Benchmark for C10H22 (P-1)

Volume. Calculations give 7.25 Å³/atom with r2SCAN+rVV10, 7.31 Å³/atom with r2SCAN+D3(BJ), 7.436 Å³/atom with HSE06+D3, 7.581 Å³/atom with HSE06+D3(BJ), 7.259 Å³/atom with rVV10 and 7.614 Å³/atom with PET-OMat-S+D3(BJ) (machine-learned potential). Experiment gives 7.93 Å³/atom (150 K, diffraction).